## HfSeS (P3m1), 3 + 3 superlattice
r²SCAN+D3(BJ) results
average lattice thermal conductivity at 300 K: 8.695 W/mK
lattice contribution to the thermal conductivity normal to the c axis at 300 K: 12.59 W/mK
lattice thermal conductivity κL along c at 300 K: 0.913 W/mK
isotopically pure lattice thermal conductivity κ_pure at 300 K, averaged over x, y and z: 8.788 W/mK

## chalcopyrite cadmium silicon phosphide, pressure: 2 GPa
PET-OMAD-S (machine-learned potential) results
average lattice thermal conductivity at 300 K: 9.996 W/mK
lattice contribution to the thermal conductivity normal to the c axis at 300 K: 10.32 W/mK
lattice thermal conductivity κL along c at 300 K: 9.344 W/mK
isotopically pure lattice thermal conductivity κ_pure at 300 K, averaged over x, y and z: 10.30 W/mK
measured: CdSiP2 (I-42d) at ambient pressure: thermal conductivity 13.6 W/(m K) (295 K); CdSiP2 (chalcopyrite, I-42d) at ambient pressure: thermal conductivity 13.6 W/(m K) (single crystal)

## AlBN2 (Pmn2_1), pressure: 4 GPa
PET-OMat-S (machine-learned potential) results
average lattice thermal conductivity at 300 K: 66.18 W/mK
isotopically pure lattice thermal conductivity κ_pure at 300 K, averaged over x, y and z: 67.59 W/mK

## Cu2AlGaO4 (P-6m2), 2/2 SL
r2SCAN results
average lattice thermal conductivity at 300 K: 33.41 W/mK
lattice contribution to the thermal conductivity normal to the c axis at 300 K: 29.76 W/mK
lattice thermal conductivity κL along c at 300 K: 40.69 W/mK
isotopically pure lattice thermal conductivity κ_pure at 300 K, averaged over x, y and z: 33.97 W/mK

## CuAu-I GaAlAs2, pressure: 8 GPa
PET-MAD-S 1.6 (machine-learned potential) results
average lattice thermal conductivity at 300 K: 45.41 W/mK
lattice contribution to the thermal conductivity normal to the c axis at 300 K: 45.68 W/mK
lattice thermal conductivity κL along c at 300 K: 44.88 W/mK
isotopically pure lattice thermal conductivity κ_pure at 300 K, averaged over x, y and z: 46.09 W/mK
measured: Al0.5Ga0.5As (alloy, F-43m) at ambient pressure: thermal conductivity 11 W/(m K) (alloy)

## boron nitride (P-6m2), pressure: 3 GPa
rev-vdW-DF2 results
remark: doubtful: two programs disagree under rev-vdW-DF2
average lattice thermal conductivity at 300 K: 282.4 W/mK
lattice contribution to the thermal conductivity normal to the c axis at 300 K: 417.1 W/mK
isotopically pure lattice thermal conductivity κ_pure at 300 K, averaged over x, y and z: 338.2 W/mK
measured: BN (P63/mmc) at ambient pressure: thermal conductivity 390 W/(m K) (polycrystal, in the basal plane, 295 K, steady state); BN (cubic, F-43m) at ambient pressure: thermal conductivity 6 W/(cm K) (polycrystal)

## Mg3ZnO4 (P3m1), +1.5% isotropic strain within the (0001) plane
r2SCAN results
average lattice thermal conductivity at 300 K: 38.68 W/mK
lattice contribution to the thermal conductivity normal to the c axis at 300 K: 47.95 W/mK
lattice thermal conductivity κL along c at 300 K: 20.13 W/mK
isotopically pure lattice thermal conductivity κ_pure at 300 K, averaged over x, y and z: 41.76 W/mK

## CdZn3S4 (P-4m2)
PET-OMat-S+D3(BJ) (machine-learned potential) results
average lattice thermal conductivity at 300 K: 12.44 W/mK
lattice contribution to the thermal conductivity normal to the c axis at 300 K: 13.73 W/mK
lattice thermal conductivity κL along c at 300 K: 9.867 W/mK
isotopically pure lattice thermal conductivity κ_pure at 300 K, averaged over x, y and z: 13.32 W/mK

## Ga2S2Se (I41md)
r2SCAN results
average lattice thermal conductivity at 300 K: 4.554 W/mK
lattice contribution to the thermal conductivity normal to the c axis at 300 K: 4.688 W/mK
lattice thermal conductivity κL along c at 300 K: 4.287 W/mK
isotopically pure lattice thermal conductivity κ_pure at 300 K, averaged over x, y and z: 4.623 W/mK

## KLi2Sb (Pmmn)
PET-OMAD-S+D3(BJ) (machine-learned potential) results
remark: doubtful
average lattice thermal conductivity at 300 K: 2.197 W/mK
isotopically pure lattice thermal conductivity κ_pure at 300 K, averaged over x, y and z: 2.215 W/mK

## Zn3Se2Te (Pmm2)
PET-OMat-S (machine-learned potential) results
remark: doubtful
average lattice thermal conductivity at 300 K: 7.878 W/mK
isotopically pure lattice thermal conductivity κ_pure at 300 K, averaged over x, y and z: 8.130 W/mK

## Zn2SSe (P3m1)
PET-OMAD-S (machine-learned potential) results
average lattice thermal conductivity at 300 K: 16.79 W/mK
lattice contribution to the thermal conductivity normal to the c axis at 300 K: 17.76 W/mK
lattice thermal conductivity κL along c at 300 K: 14.83 W/mK
isotopically pure lattice thermal conductivity κ_pure at 300 K, averaged over x, y and z: 17.56 W/mK

## calcite-type gallium borate
PET-MAD-S 1.6 (machine-learned potential) results
average lattice thermal conductivity at 300 K: 15.89 W/mK
lattice contribution to the thermal conductivity normal to the c axis at 300 K: 15.29 W/mK
lattice thermal conductivity κL along c at 300 K: 17.09 W/mK
isotopically pure lattice thermal conductivity κ_pure at 300 K, averaged over x, y and z: 16.19 W/mK

## KAs4O6I (P6/mmm)
PET-MAD-S 1.6 (machine-learned potential) results
average lattice thermal conductivity at 300 K: 3.601 W/mK
lattice contribution to the thermal conductivity normal to the c axis at 300 K: 5.178 W/mK
lattice thermal conductivity κL along c at 300 K: 0.447 W/mK
isotopically pure lattice thermal conductivity κ_pure at 300 K, averaged over x, y and z: 3.603 W/mK

## BaZnOS (P63mc)
PET-MAD-S 1.6 (machine-learned potential) results
average lattice thermal conductivity at 300 K: 2.913 W/mK
lattice contribution to the thermal conductivity normal to the c axis at 300 K: 3.018 W/mK
lattice thermal conductivity κL along c at 300 K: 2.704 W/mK
isotopically pure lattice thermal conductivity κ_pure at 300 K, averaged over x, y and z: 2.937 W/mK

## IGZO (R3m), -1% isotropic strain within the (0001) plane
PET-OMat-S (machine-learned potential) results
average lattice thermal conductivity at 300 K: 17.63 W/mK
lattice contribution to the thermal conductivity normal to the c axis at 300 K: 21.18 W/mK
lattice thermal conductivity κL along c at 300 K: 10.52 W/mK
isotopically pure lattice thermal conductivity κ_pure at 300 K, averaged over x, y and z: 18.07 W/mK

## beryllium telluride (F-43m), -1% uniaxial strain parallel to [001]
r2SCAN results
average lattice thermal conductivity at 300 K: 80.78 W/mK
lattice contribution to the thermal conductivity normal to the c axis at 300 K: 81.47 W/mK
lattice thermal conductivity κL along c at 300 K: 79.42 W/mK
isotopically pure lattice thermal conductivity κ_pure at 300 K, averaged over x, y and z: 163.7 W/mK

## aluminum phosphide (P4_2/mnm), -1.5% uniaxial strain parallel to [001]
PET-OMAD-S (machine-learned potential) results
average lattice thermal conductivity at 300 K: 34.31 W/mK
lattice contribution to the thermal conductivity normal to the c axis at 300 K: 30.53 W/mK
lattice thermal conductivity κL along c at 300 K: 41.88 W/mK
isotopically pure lattice thermal conductivity κ_pure at 300 K, averaged over x, y and z: 34.31 W/mK
measured: unstrained AlP (F-43m): thermal conductivity 0.9 W/(cm K) (300 K); unstrained AlP (cubic, F-43m): thermal conductivity 92 W/(m K); unstrained AlP (zincblende, F-43m): thermal conductivity 0.9 W/(cm K)

## wurtzite boron phosphide
PBEsol results
average lattice thermal conductivity at 300 K: 433.3 W/mK
lattice contribution to the thermal conductivity normal to the c axis at 300 K: 460.7 W/mK
lattice thermal conductivity κL along c at 300 K: 378.5 W/mK
isotopically pure lattice thermal conductivity κ_pure at 300 K, averaged over x, y and z: 472.7 W/mK
measured: BP (F-43m): thermal conductivity 490 W/(m K), thermal conductivity 350 W/(m K) (300 K); BP (zincblende, F-43m): thermal conductivity 4.6 W/(cm K)

## VRuAs (F-43m)
PET-MAD-S 1.6 (machine-learned potential) results
average lattice thermal conductivity at 300 K: 22.20 W/mK
isotopically pure lattice thermal conductivity κ_pure at 300 K, averaged over x, y and z: 22.79 W/mK

## Ga2Al3N5 (R3m), -3.6% isotropic strain within the (0001) plane
PET-OMAD-S (machine-learned potential) results
average lattice thermal conductivity at 300 K: 141.3 W/mK
lattice contribution to the thermal conductivity normal to the c axis at 300 K: 169.9 W/mK
isotopically pure lattice thermal conductivity κ_pure at 300 K, averaged over x, y and z: 152.4 W/mK

## InGa2AlP4 (Pmm2)
PET-MAD-S 1.6 (machine-learned potential) results
average lattice thermal conductivity at 300 K: 31.35 W/mK
isotopically pure lattice thermal conductivity κ_pure at 300 K, averaged over x, y and z: 32.02 W/mK

## InGa3Sb3As (P3m1)
PET-OMat-S (machine-learned potential) results
average lattice thermal conductivity at 300 K: 5.534 W/mK
lattice contribution to the thermal conductivity normal to the c axis at 300 K: 6.227 W/mK
lattice thermal conductivity κL along c at 300 K: 4.149 W/mK
isotopically pure lattice thermal conductivity κ_pure at 300 K, averaged over x, y and z: 5.581 W/mK

## Al2SbAs (P-4m2), 4/4 SL
r2SCAN results
average lattice thermal conductivity at 300 K: 33.35 W/mK
lattice contribution to the thermal conductivity normal to the c axis at 300 K: 39.50 W/mK
lattice thermal conductivity κL along c at 300 K: 21.05 W/mK
isotopically pure lattice thermal conductivity κ_pure at 300 K, averaged over x, y and z: 33.99 W/mK